First-principles data

LiNa$_4$SbO$_5$ in Cm, #8; SCAN (remark: doubtful: it includes the strain energy of another functional's geometry); mixing enthalpy with respect to C2/m Li$_5$SbO$_5$ and C2/m Na$_5$SbO$_5$: 36.88 meV per atom
Hf3TaS2Se6 in P2/m; rVV10 (remark: without LO-TO splitting); maximum zone-center phonon frequency (no LO-TO splitting): 296 cm⁻¹
Hf3SnSe6Te2 in Cm; rev-vdW-DF2 (remark: doubtful: it includes the strain energy of another functional's geometry); E$_{form}$: -1.0 eV per atom
Au$_3$CsS$_2$ in P$\bar{3}$m1, #164, substitutional Cl impurity at the S site, 1 out of 12; HSE06; mean distance between the dopant and its 3 nearest neighbours: 3.166 angstrom; lattice volume change on a per-atom basis: 1.940 %
YAl in Cmcm, (001) surface, 4.4 Å film; rev-vdW-DF2; electron work function: 3.5 eV
PtSrBa in F$\bar{4}$3m, #216; HSE06 (remark: doubtful: it includes the strain energy of another functional's geometry); E$_{form}$: -0.6 eV per atom
RhSbSe$_4$ in C2/m, #12; PET-MAD-S 1.6+D3(BJ) (machine-learned potential); lowest ω$_{opt}$(Γ) (< 0 if imaginary): 86.64 cm⁻¹
SrHN in Cmcm, #63, (010) facet, 12.6 Å thick film; TM; calculated E$_{gap}$: 0.7 eV
Bi$_3$Pd$_2$Sr$_2$ in C2/m, #12, (100) facet, 15.9 Å thick film; HSE06 (remark: doubtful: it includes the strain energy of another functional's geometry); surface formation energy: 0.4 J/m^2
GaIn$_5$As$_2$Sb$_4$ in P1, #1, substitutional Se impurity at the As site, 1 out of 6; PBEsol; calculated gap between the highest occupied and lowest unoccupied levels: 0.000 eV
MoPtPdNi in P4mm, neutral Pt-on-Ni antisite, 32-atom cell, from the pure elements; optPBE-vdW (remark: doubtful: it includes the strain energy of another functional's geometry); ΔE$_f$: -0.1 eV
Sn$_2$Hg$_3$Cs$_2$S$_8$ in P$\bar{1}$, #2; PBEsol; unit cell dimension a: 6.810 angstrom; b-axis lattice constant: 7.883 angstrom; unit-cell edge length c: 9.102 angstrom [experiment: a = 7.878, b = 9.157, c = 6.803 Å (on the paper's own axes)]